Computed values

[phonons at Γ and the response to a field (r2SCAN+rVV10)] TeSe3O (P1): total (electronic + ionic) dielectric constant passed to AMSET = 19.7, effective PO phonon energy ħω_PO = 22 meV
[r2SCAN meta-GGA] CsPb12 (R-3): total magnetic moment per atom = 0.00 μB per atom
[r2SCAN meta-GGA] BaGeTeO6 (P312): formation energy per atom = -1.98 eV per atom
[r2SCAN+U] Lu2Mn2O7 (Fd-3m): average volume per atom = 10.7 Å^3/atom
[DD-RSH-CAM with spin-orbit coupling] CaRh2O4 (Pnma): computed lowest direct band-to-band transition energy minus band gap in DD-RSH-CAM = 0.02 eV
[r2SCAN meta-GGA] Pd3Te8 (R-3): mass density = 7.89 g cm⁻³, decomposition energy (negative if stable) = 42 meV/atom, atomisation energy per atom = 3.00 eV per atom, total density of states (TDOS) at E_F = 0.48 per eV per atom
[r2SCAN meta-GGA] Y6IrHg5 (Immm): mass density = 9.82 g cm⁻³, decomposition energy (negative if stable) = -6 meV/atom, atomisation energy per atom = 3.49 eV per atom, total density of states (TDOS) at E_F = 0.56 per eV per atom
[r2SCAN meta-GGA] NaAlO2 (Pna21): total magnetic moment per atom = 0.00 μB per atom
[r2SCAN meta-GGA] PbGe(BO3)2 (R-3): average volume per atom = 11.0 Å^3/atom
[r2SCAN+rVV10] (0001) InGaS3 surface (P6_1) (remark: may be polar): surface energy per unit area = 0.66 J/m2
[r2SCAN's bands fitted to HSE06's (with spin-orbit coupling)] Al2GeTe (I-42d), temperature: 600, bands: hse06, doping: 19: band gap E_g used in the calculation (HSE06 including spin–orbit interaction, overlap counted as negative) = 1.40 eV
[HSE06, on the structure from r2SCAN, of the electrons alone, at long wavelengths] gadolinium orthoaluminate perovskite (Pnma): optical birefringence from the HSE06 hybrid functional = 0.029, refractive index n (HSE06) = 1.982
[HSE06, on the structure from r2SCAN+rVV10] K2Sb4S7 (C2/c): high-frequency dielectric constant (HSE06) = 6.33
[r2SCAN meta-GGA] (31-2) Ti2V3C5 surface (C2/m): surface energy per unit area = 1.45 J/m2
[r2SCAN+U, with HSE06's ε∞] Ba2V3O9 (P2_1): maximum zone-center phonon frequency with LO-TO splitting = 973 1/cm, zero-frequency birefringence = 1.173
[r2SCAN meta-GGA] diyttrium trisulfide (C2/m): phonon thermal conductivity κ_ph in the direction where it is highest, from the Boltzmann equation with r2SCAN at room temperature = 5.33 W m⁻¹ K⁻¹
[r2SCAN+rVV10] CdMn2Cl6 (P-31m): mass density = 3.45 g cm⁻³, decomposition energy (negative if stable) = 5 meV/atom, atomisation energy per atom = 3.36 eV per atom
[DFT-LDA] (10-11) CoRu3 surface (P6_3/mmc), spin-restricted: electron work function = 4.97 eV
[r2SCAN meta-GGA] La3NiSi3 (Imm2): mass density = 5.63 g cm⁻³, decomposition energy (negative if stable) = 27 meV/atom, atomisation energy per atom = 5.12 eV per atom, total density of states (TDOS) at E_F = 0.63 per eV per atom
[r2SCAN meta-GGA] (0001) Cr2Mn3Ga surface (P-3m1): surface energy per unit area = 1.66 J/m2
[HSE06 hybrid DFT] Cu2CdSiSe2S2 (C2): total magnetic moment per atom = 0.00 μB per atom
[HSE06 hybrid DFT] NaAl5Ti2O12 (Pba2): average volume per atom = 10.2 Å^3/atom; vs experimental value: NaAl5Ti2O12 (Pbam): volume = 10.28 Å³/atom (diffraction)
[r2SCAN meta-GGA] Ba3Lu2O6 (I4/mmm): total magnetic moment per atom = 0.00 μB per atom
[r2SCAN meta-GGA] reidite (zirconium(IV) silicate) (I4_1/a): phonon thermal conductivity κ_ph in the direction where it is highest, from the Boltzmann equation with r2SCAN at room temperature = 18.24 W m⁻¹ K⁻¹
[r2SCAN+rVV10, from the optical spectrum] Na7Cd5 (C2/m): plasma frequency ω_p of the free electrons = 4.67 eV
[HSEsol] CdBe4Te5 (I-4m2): computed minimum direct energy gap = 2.34 eV, computed E_g (with SOC) = 2.06 eV, mass density = 5.42 g cm⁻³, decomposition energy (negative if stable) = 37 meV/atom
[r2SCAN meta-GGA] LuMoO4 (P-1), window: 120 400: dS/dΩ of the strongest Raman line within 120–400 cm⁻¹ = 452.5 10⁻⁹ per cm and steradian, total Raman scattering efficiency in the 120–400 cm⁻¹ range (excluding LO modes) = 2343.8 10⁻⁹ per cm and steradian, integrated intensity of the strongest Raman peak between 120 and 400 cm⁻¹ relative to the whole spectrum = 10 %, ω_max(Γ) without LO-TO splitting = 834 1/cm
[G₀W₀@r2SCAN] Al2MoO6 (P4_2/mnm): one-shot GW gap E_g to which the spectrum is adjusted = 2.49 eV, computed G₀W₀ quasiparticle band gap = 2.49 eV
[r2SCAN+rVV10] Ga8SbAs7 (P-42m): mass density = 5.39 g cm⁻³, decomposition energy (negative if stable) = 14 meV/atom, atomisation energy per atom = 3.43 eV per atom
[DFT (PBEsol)] (0001) Zr3O surface (R-3c): surface energy per unit area = 1.96 J/m2
[HSE06 hybrid DFT] AgAlGeTe4 (I-4): computed minimum direct energy gap = 1.76 eV
[HSE06 hybrid DFT] Sc3BO6 (Cmc2_1): phonon MFP at 50% of cumulative κ_L at room temperature from the HSE06 Boltzmann transport equation = 19.1 nm, average isotopically pure lattice thermal conductivity at room temperature (BTE, HSE06) = 5.35 W m⁻¹ K⁻¹, proportion of heat-carrying phonon scattering due to 4-phonon interactions at room temperature (Peierls-Boltzmann equation, HSE06 hybrid functional) = 6.5 %